{"compound": "CuGaInLiO₄", "space_group": "P3m1", "method": "GGA-PBE", "E_f [eV/atom]": -1.41}
{"compound": "AlB₂In₃Sb₆", "space_group": "C222", "method": "r²SCAN", "E_f [eV/atom]": 0.12}
{"compound": "Na2CuInP2", "space_group": "P-4m2", "method": "PET-OMAD-S (machine-learned potential)", "E_f [eV/atom]": -0.27}
{"compound": "CuI (copper(I) iodide)", "system": "freestanding sheet", "method": "PET-OMat-S (machine-learned potential)", "E_f [eV/atom]": -0.25}
{"compound": "Ba₂KO₇V₂", "space_group": "I4mm", "method": "PBE+U", "E_f [eV/atom]": -2.70}
{"compound": "BiFeO₆Sr₂", "space_group": "P4/mmm", "method": "GGA-PBEsol", "E_f [eV/atom]": -1.89}
{"compound": "ordered TiGa₀.₇₅Al₀.₂₅", "space_group": "Pmmm", "method": "RPBE", "E_f [eV/atom]": -0.44}
{"compound": "As₂Ga₂P₃Sb₃", "space_group": "R3m", "method": "GGA-PBEsol", "E_f [eV/atom]": 0.09}
{"compound": "B₂Co₂O₆Sr", "space_group": "I4̄2m", "method": "PBE+U", "E_f [eV/atom]": -2.40}
{"compound": "HgPbTe₂", "space_group": "R3̄m", "method": "PET-MAD-S 1.6 (machine-learned potential)", "E_f [eV/atom]": -0.28}
{"compound": "ordered Sn₀.₂Si₀.₈C", "space_group": "R3m", "method": "r²SCAN", "remark": "doubtful: it includes the strain energy of another functional's geometry", "E_f [eV/atom]": -0.02}
{"compound": "B2 CuTi", "method": "GGA-PBE", "E_f [eV/atom]": -0.05, "experiment": "CuTi (P4/nmm): formation enthalpy -19.2 kJ/mol (powder, high-temperature calorimetry)"}
{"compound": "Bi₂S₃ (bismuth sulfide)", "system": "freestanding sheet", "method": "SevenNet-0+D3(BJ) (machine-learned potential)", "E_f [eV/atom]": -0.41}
{"compound": "C₂Nb₃", "space_group": "P6₃/mmc", "method": "GGA-PBEsol", "E_f [eV/atom]": -0.43}
{"compound": "GePd₂Pt₂Si₃", "space_group": "Pm", "method": "r²SCAN", "remark": "doubtful: it includes the strain energy of another functional's geometry", "E_f [eV/atom]": -0.57}
{"compound": "Hf3Ti5Si8", "space_group": "Pm", "method": "WC", "E_f [eV/atom]": -0.84}
{"compound": "In₄NSb₃", "space_group": "P4̄3m", "method": "GGA-PBEsol", "remark": "doubtful: it includes the strain energy of another functional's geometry", "E_f [eV/atom]": 0.14}
{"compound": "ordered Ta₀.₅Nb₀.₅Co₂", "space_group": "F4̄3m", "method": "MACE-MPA-0 (machine-learned potential)", "E_f [eV/atom]": -0.19}
{"compound": "GeO₈SiW₂", "space_group": "Imm2", "method": "GGA-PBE", "E_f [eV/atom]": -1.83}
{"compound": "NbVMoSi6", "space_group": "P2", "method": "PET-MAD-S 1.6 (machine-learned potential)", "E_f [eV/atom]": -0.46}
{"compound": "Cd₂Cl₆Zn", "space_group": "C2/m", "method": "PBE+D3(BJ)", "E_f [eV/atom]": -1.18}
{"compound": "Mo₂N₅Ti₃", "space_group": "R3̄m", "method": "PET-OMat-S (machine-learned potential)", "E_f [eV/atom]": -1.15}
{"compound": "HfSi₄WZr₂", "space_group": "Pm", "method": "GGA-PBEsol", "remark": "doubtful: it includes the strain energy of another functional's geometry", "E_f [eV/atom]": -0.70}
{"compound": "ordered Si₀.₅Ge₀.₅", "space_group": "P6̄m2", "method": "GGA-PBE", "E_f [eV/atom]": 0.03}
{"compound": "SiSe2", "space_group": "C2", "method": "MACE-MPA-0 (machine-learned potential)", "E_f [eV/atom]": -0.28, "experiment": "SiSe2 (Ibam): formation enthalpy -180 kJ/mol (298 K, thermochemical tables)"}
{"compound": "Ga₅InN₆", "space_group": "Cm", "method": "vdW-DF-C09", "E_f [eV/atom]": -0.68}
{"compound": "ordered Sn₀.₇₅Si₀.₂₅O₂", "space_group": "Immm", "method": "GGA-PBEsol", "E_f [eV/atom]": -1.95}
{"compound": "BCFeSc", "space_group": "P4mm", "method": "LDA", "remark": "doubtful: it includes the strain energy of another functional's geometry", "E_f [eV/atom]": -0.27}
{"compound": "Nb₂P₃Ta", "space_group": "I4/mmm", "method": "PET-MAD-S 1.6 (machine-learned potential)", "E_f [eV/atom]": -0.63}
{"compound": "Nb₂O₆PbSr", "space_group": "P4/mmm", "method": "GGA-PBE", "E_f [eV/atom]": -2.40}
{"compound": "Hf3CrN4", "space_group": "C2/m", "method": "GGA-PBE", "remark": "doubtful: it includes the strain energy of another functional's geometry", "E_f [eV/atom]": -1.55}
{"compound": "ordered In₀.₅Ga₀.₅N", "space_group": "P3m1", "method": "GGA-PBEsol", "E_f [eV/atom]": -0.22}